{"compound": "Al₃In₂P₃S₃", "space_group": "Pmm2", "method": "r²SCAN", "cell volume per atom [Å^3/atom]": 23}
{"compound": "Pt4Ag2Se3S3", "space_group": "P3m1", "method": "MACE-MPA-0 (machine-learned potential)", "enthalpy of formation [eV/atom]": -0.3}
{"compound": "HfO₄Ta", "space_group": "P4/nmm", "method": "WC", "D(E) averaged from about 0.4 eV below to about 0.4 eV above EF [states/eV per atom]": 0.667}
{"compound": "NbV2Se4Te2", "space_group": "P3m1", "system": "spins ferromagnetic", "method": "MS-B86bl", "magnetic moment [μB per atom]": 0.3}
{"compound": "Al₃As₃In₃P₂Sb", "space_group": "Pmm2", "method": "r²SCAN", "unit cell dimension a [Å]": 4.160, "length of lattice vector b [Å]": 12.52, "length of lattice vector c [Å]": 5.890, "density ρ [g/cc]": 4.512, "⟨dNN⟩ [Å]": 2.492}
{"compound": "ScTiCu", "space_group": "P4/nmm", "method": "r²SCAN", "D(E) averaged from about 0.2 eV below to about 0.2 eV above EF [states/eV per atom]": 1.267}
{"compound": "XeF₂ (xenon difluoride)", "space_group": "I4/mmm", "system": "at 8 GPa", "method": "r²SCAN", "calculated bandgap [eV]": 2.7}
{"compound": "Ag3BiSe4", "space_group": "Pmm2", "method": "HSE", "remark": "doubtful: it includes the strain energy of another functional's geometry", "relative energy vs. I4̄2m ordering [meV atom⁻¹]": 77.81}
{"compound": "C7H3ClN2O2", "space_group": "P-1", "method": "LDA", "calculated minimum direct energy gap [eV]": 2.607}
{"compound": "Ag₂GeS₃SeSr", "space_group": "P2", "method": "r²SCAN", "enthalpy of formation [eV/atom]": -0.9}
{"compound": "GaPt₆W", "space_group": "P4/mmm", "method": "HSE", "cell volume per atom [Å^3/atom]": 15}
{"compound": "Au3Cu", "space_group": "Pmmn", "method": "EAM (force field)", "cell volume per atom [Å^3/atom]": 16, "expt.": "Au3Cu (Pm-3m): volume 15.58 Å³/atom (diffraction)"}
{"compound": "Al₂As₃In₂P", "space_group": "Cmm2", "method": "HSE03", "calculated bandgap [eV]": 1.5}
{"compound": "Mg₃Pd₁₂W", "space_group": "P4/mmm", "system": "at 6 GPa", "method": "GGA-PBEsol", "cell volume per atom [Å^3/atom]": 14}
{"compound": "Au₂CaSn₇", "space_group": "I4/mmm", "system": "+0.75% uniaxial strain along [001]", "method": "HSE", "D(E) averaged from about 0.2 eV below to about 0.2 eV above EF [states/eV per atom]": 0.403}
{"compound": "W5Al2C3", "space_group": "R-3m", "method": "r²SCAN", "D(E) averaged from about 0.2 eV below to about 0.2 eV above EF [states/eV per atom]": 0.640}
{"compound": "GaS₂SbSe", "space_group": "Cm", "method": "LDA", "remark": "doubtful: it relaxed to a cell whose proportions differ from the given one's by over 8%", "hole effective mass mh* harmonically averaged over directions [m0]": 0.762}
{"compound": "Mg5ZnSe3Te3", "space_group": "P3m1", "system": "-1.5% biaxial strain in the (11-20) plane", "method": "TPSSh", "calculated minimum direct energy gap [eV]": 2.505}
{"compound": "Bi₂O₈TaY", "space_group": "Cmmm", "method": "SevenNet-0 (machine-learned potential)", "cell volume per atom [Å^3/atom]": 15}
{"compound": "Al₄Lu₂NiSi₂", "space_group": "I4/mmm", "method": "MACE-MPA-0 (machine-learned potential)", "enthalpy of formation [eV/atom]": -0.6}
{"compound": "O₃VY", "space_group": "Pm3̄m", "method": "PBEsol+DMFT", "highest long-lived on-site d-electron moment in the paramagnetic (PM) phase [μB]": 1.332, "largest instantaneous d-shell magnetic moment [μB]": 1.959, "QP mass enhancement": 3.202}
{"compound": "Al₅PdTb", "space_group": "P4/mmm", "method": "HSE", "cell volume per atom [Å^3/atom]": 18}
{"compound": "Cs₃O₂Rb", "space_group": "P4̄m2", "method": "SCAN+rVV10", "cell volume per atom [Å^3/atom]": 29}
{"compound": "CdPb₃Se₈Zn₄", "space_group": "P3m1", "system": "on the lattice of CdHg3Zn4Se8", "method": "HSE", "calculated minimum direct energy gap [eV]": 1.633}
{"compound": "Ag₆BiPd₃Sn₂", "space_group": "P3m1", "method": "r²SCAN+rVV10", "cell volume per atom [Å^3/atom]": 18}
{"compound": "Rb2O8IBr", "space_group": "I-4m2", "method": "SG4", "cell volume per atom [Å^3/atom]": 20}
{"compound": "AlAs₆In₆P", "space_group": "R3m", "system": "-1% biaxial strain in the (0001) plane", "method": "GGA-PBEsol", "calculated bandgap [eV]": 0.0}
{"compound": "Sr2CoN2O8", "space_group": "C2/m", "system": "at 2 GPa", "method": "HLE16", "maximum atom-resolved spin moment [μB]": 2.523}
{"compound": "Ag₂AsCuTe₄", "space_group": "I4̄", "system": "on the lattice of Ag2CuPTe4", "method": "r²SCAN", "⟨dNN⟩ [Å]": 2.587, "average nearest-neighbor distance at the 4-coordinate As site [Å]": 2.633}
{"compound": "BrISn", "space_group": "Pnma", "method": "vdW-DF2", "conduction-band effective mass [m0]": 0.49}
{"compound": "TiTa2NiAl8", "space_group": "Pmm2", "method": "PET-OMat-S (machine-learned potential)", "cell volume per atom [Å^3/atom]": 15}
{"compound": "hexagonal Sb₂Te", "system": "-1.5% uniaxial strain along [11-20]", "method": "r²SCAN+D3(BJ)", "unit cell dimension a [Å]": 4.306, "length of lattice vector c [Å]": 17.91, "density ρ [g/cc]": 6.495, "⟨dNN⟩ [Å]": 2.969, "shortest Te–X distance (X in the first shell) [Å]": 2.992, "distance from Te to its farthest first-shell neighbor [Å]": 3.163, "expt.": "unstrained Sb2Te (P-3m1): a = 4.25, c = 17.58 Å"}